Calculated properties

We ran DFT-PBEsol on MoPt2-type VPt2 and found that its energy of formation is -0.58 eV/atom. When VPt2 (Immm) is measured, the formation enthalpy is -111.6 kJ/mol (direct synthesis calorimetry at 1473 K).

When CaTlSeBr (space group R3m) is calculated with r2SCAN+rVV10, the computed smallest direct gap is 2.958 eV.

When K7TaO6 (space group R3) is calculated with r2SCAN+D3(BJ), the mean electron mass is 0.60 m_e.

When Si4GeSn3 (space group P2) (+2.4% uniaxial strain along [001]) is calculated with PET-MAD-S 1.6 (machine-learned potential), the energy relative to the unstrained cell is 3.097 meV/atom and the uniaxial stress, positive in tension is 1.650 GPa.

We ran DFT (r2SCAN) on RbK3Zn2Se4 (space group Cm) and found that its lattice constant a is 15.04 Å, its lattice constant b is 6.479 Å, its lattice constant c is 6.994 Å, its density is 3.571 g/cm³, its mean distance to the nearest neighbour is 2.845 Å and its β of the conventional cell is 117.6 °.

We ran OFR2 on NbV2CN2 (space group Amm2) (remark: doubtful: it includes the strain energy of another functional's geometry) and found that its energy of formation is -0.99 eV/atom.

When SrZrAsPO8 (space group Cm) is calculated with MACE-MPA-0 (machine-learned potential), the highest zone-centre vibration of the computed cell is 1091 cm⁻¹.

We ran rVV10 on TiVS2Te2 (space group P-6m2) and found that its density of states within about 0.2 eV of the Fermi level is 0.771 states/eV per atom, its spin polarisation near the Fermi level is 32.10 %, its shear modulus (Hill average) is 13.34 GPa, its Young's modulus (Hill average) is 36.06 GPa, its elastic constant C11 is 87.06 GPa and its elastic constant C12 is 45.13 GPa.

When Ti3Cu4 (space group I4/mmm) (ε_[001] = +1%, uniaxial) is calculated with hybrid DFT (HSE06), the net moment is 0.09 μB/atom.

When ReB2-type RuB2 (space group P63/mmc) (ε_[0001] = -1%, uniaxial) is calculated with hybrid DFT (HSE06), the density of states within about 0.2 eV of the Fermi level is 0.189 states/eV per atom, the energy relative to the unstrained cell is 2.352 meV/atom and the uniaxial stress, positive in tension is -9.026 GPa.

When NbRhIr2 (space group P4/mmm) is calculated with DFT (r2SCAN), the phonon-limited resistivity at 300 K is 8.0 μΩ cm.

When ZnSiN2 (space group I-42d) (biaxially strained by -1% in the (110) plane) is calculated with DFT (r2SCAN), the strain normal to the (110) plane is 0.635 %.